DFT results

Compound & Space group & System & Method & Remark & Result & observed \\
\hline
InGaAl4N6 & Cm, #8 & - & DFT (PBE) & - & lattice parameter along the a axis 11.83 Å; unit-cell parameter b 3.206 Å; lattice parameter c 7.613 Å; density ρ 4.476 g/cc; ⟨d_NN⟩ 1.923 Å; ∠(a, c) of the conventional cell 104.7 ° & - \\
BaTi2HfO6 & R32 & at 9 GPa & DFT (PBEsol) & - & lattice parameter along the a axis 5.519 Å; lattice parameter c 12.91 Å; density ρ 7.423 g/cc; ⟨d_NN⟩ 2.008 Å; d_min(Hf–first shell) 2.023 Å; largest Hf–ligand distance in the first coordination shell 2.023 Å & - \\
KNbS3 & R3m, #160 & uniaxial strain ε = -1.5% along [0001] & DFT (PBE) & - & lattice parameter along the a axis 6.947 Å; lattice parameter c 8.574 Å; density ρ 3.172 g/cc; ⟨d_NN⟩ 2.507 Å; d_min(S–first shell) 2.280 Å; largest S–ligand distance in the first coordination shell 2.280 Å & - \\
rhombohedral WS2 & - & ε_biax = -1.5% in the (0001) plane & PBE+D3(BJ) & - & lattice parameter along the a axis 3.110 Å; lattice parameter c 18.24 Å; density ρ 8.085 g/cc; ⟨d_NN⟩ 2.398 Å; d_min(W–first shell) 2.398 Å; largest W–ligand distance in the first coordination shell 2.399 Å & unstrained WS2 (3R, R3m): a = 3.162, c = 18.35 Å, density 7.73 g/cm³ \\
CuSn3O4 & Fmm2, #42 & - & PBE+D3(BJ) & - & lattice parameter along the a axis 7.622 Å; unit-cell parameter b 7.670 Å; lattice parameter c 9.310 Å; density ρ 5.903 g/cc; ⟨d_NN⟩ 2.061 Å; d_min(Cu–first shell) 1.952 Å & - \\
Cd2AsCl & R3m, #160 & ε_biax = +1.2% in the (0001) plane & DFT (PBEsol) & - & lattice parameter along the a axis 4.469 Å; lattice parameter c 20.23 Å; density ρ 4.774 g/cc; ⟨d_NN⟩ 2.611 Å; d_min(Cl–first shell) 2.788 Å; largest Cl–ligand distance in the first coordination shell 2.962 Å & - \\
In5P4As & I-4, #82 & pressurized to 2 GPa & DFT (PBE) & - & lattice parameter along the a axis 9.371 Å; lattice parameter c 5.928 Å; density ρ 4.931 g/cc; ⟨d_NN⟩ 2.557 Å; d_min(In–first shell) 2.549 Å; largest In–ligand distance in the first coordination shell 2.627 Å & - \\
Sb2Se3 & - & sheet & DFT (PBE) & - & lattice parameter along the a axis 4.037 Å; unit-cell parameter b 10.47 Å; ⟨d_NN⟩ 2.699 Å; geometric thickness (center to center of the outermost atoms) 5.885 Å & - \\
AuIn2Sb2 & P-3m1, #164 & pressurized to 1 GPa & DFT (PBE) & doubtful: the cells may differ in a second way, such as a distortion that only some of them made, so their differences needn't come from the stated change & lattice parameter along the a axis 3.345 Å; lattice parameter c 25.94 Å; density ρ 8.855 g/cc; ⟨d_NN⟩ 3.150 Å; relative volume change -2.468 % & - \\
CaLa2HfZn4 & R-3m, #166 & uniaxial strain ε = -1% along [0001] & DFT (PBEsol) & - & lattice parameter along the a axis 5.040 Å; lattice parameter c 24.54 Å; density ρ 6.994 g/cc; ⟨d_NN⟩ 2.954 Å; d_min(Ca–first shell) 3.162 Å; largest Ca–ligand distance in the first coordination shell 3.550 Å & - \\
TaVN2 & P3m1, #156 & pressurized to 3 GPa & DFT (PBEsol) & - & lattice parameter along the a axis 3.043 Å; lattice parameter c 5.720 Å; density ρ 9.409 g/cc; ⟨d_NN⟩ 1.887 Å; d_min(Ta–first shell) 1.988 Å; largest Ta–ligand distance in the first coordination shell 2.099 Å & - \\
WS3 & Pm-3m, #221 & - & DFT (r2SCAN) & - & lattice parameter along the a axis 4.666 Å; density ρ 4.577 g/cc; ⟨d_NN⟩ 2.333 Å; d_min(S–first shell) 2.333 Å; largest S–ligand distance in the first coordination shell 2.333 Å & - \\
PdReTe4 & P-3m1 & - & rev-vdW-DF2 & - & lattice parameter along the a axis 3.945 Å; lattice parameter c 11.24 Å; density ρ 8.800 g/cc; ⟨d_NN⟩ 2.701 Å; d_min(Te–first shell) 2.689 Å; largest Te–ligand distance in the first coordination shell 2.714 Å & - \\
Pb3Ge2 & R-3m & - & rVV10 & - & lattice parameter along the a axis 3.486 Å; lattice parameter c 40.41 Å; density ρ 8.984 g/cc; ⟨d_NN⟩ 3.227 Å & - \\
Sn4S7Te & R3m, #160 & - & DFT (PBEsol) & - & lattice parameter along the a axis 7.505 Å; lattice parameter c 17.88 Å; density ρ 4.723 g/cc; ⟨d_NN⟩ 2.599 Å; d_min(Sn–first shell) 2.570 Å; largest Sn–ligand distance in the first coordination shell 2.869 Å & - \\
Co2PtNiSi4 & Pm, #6 & ε_biax = -3% in the (001) plane & DFT (PBEsol) & - & lattice parameter along the a axis 4.989 Å; unit-cell parameter b 3.227 Å; lattice parameter c 5.960 Å; density ρ 8.376 g/cc; ⟨d_NN⟩ 2.260 Å; d_min(Co–first shell) 2.203 Å & - \\
YSc6InN8 & Pmm2, #25 & ε_biax = +1.5% in the (001) plane & DFT (PBE) & - & lattice parameter along the a axis 3.298 Å; unit-cell parameter b 4.677 Å; lattice parameter c 12.89 Å; density ρ 4.891 g/cc; ⟨d_NN⟩ 2.272 Å; d_min(Sc–first shell) 2.231 Å & - \\
HfSnSe2S2 & - & sheet, +1.6% in-plane uniaxial strain perpendicular to the shortest lattice vector & DFT (PBE) & - & lattice parameter along the a axis 3.706 Å; unit-cell parameter b 6.714 Å; ⟨d_NN⟩ 2.581 Å; geometric thickness (center to center of the outermost atoms) 3.076 Å; d_min(Hf–first shell) 2.481 Å; largest Hf–ligand distance in the first coordination shell 2.790 Å & - \\
Fe5ZnO8 & Cm, #8 & - & PBE+U & - & lattice parameter along the a axis 10.43 Å; unit-cell parameter b 6.064 Å; lattice parameter c 6.044 Å; ∠(a, c) of the conventional cell 125.4 ° & - \\
SrPd2As2 & I4/mmm & - & DFT (LDA) & - & lattice parameter along the a axis 4.323 Å; lattice parameter c 10.14 Å; density ρ 7.891 g/cc; ⟨d_NN⟩ 2.669 Å; d_min(Pd–first shell) 2.509 Å; largest Pd–ligand distance in the first coordination shell 2.509 Å & a = 4.383, c = 10.179 Å \\
C14 ZrAl2 & P63/mmc & at 4.5 GPa & DFT (PBE) & - & lattice parameter along the a axis 5.230 Å; lattice parameter c 8.666 Å; density ρ 4.697 g/cc; ⟨d_NN⟩ 2.742 Å; mean radius of the first coordination shell around the aluminum site 2.827 Å & ZrAl2 (C14, P63/mmc) at ambient pressure: a = 5.275, c = 8.736 Å; ZrAl2 (P63/mmc) at ambient pressure: density 4.561 g/cm³ (X-ray density) \\
RbK2CrF6 & Fm-3m, #225 & - & PBE+U & - & lattice parameter along the a axis 9.134 Å & - \\
TaWMo2 & P2/m, #10 & ε_biax = +1% in the (001) plane & DFT (PBE) & - & lattice parameter along the a axis 2.814 Å; unit-cell parameter b 4.550 Å; lattice parameter c 5.272 Å; density ρ 13.91 g/cc; ⟨d_NN⟩ 2.755 Å; d_min(W–first shell) 2.758 Å & - \\
MnSiN2 & Pna2_1, #33 & - & DFT (r2SCAN) & - & lattice parameter along the a axis 5.236 Å; unit-cell parameter b 6.451 Å; lattice parameter c 5.075 Å; density ρ 4.302 g/cc; ⟨d_NN⟩ 1.828 Å; d_min(N–first shell) 1.735 Å & a = 5.266, b = 6.519, c = 5.073 Å (orthorhombic wurtzite-derived (beta-NaFeO2 type), 295 K, Pna21 setting, synchrotron powder XRD, on the paper's own axes), density 4.22 g/cm³ (β-NaFeO2 type, directly measured, not X-ray) \\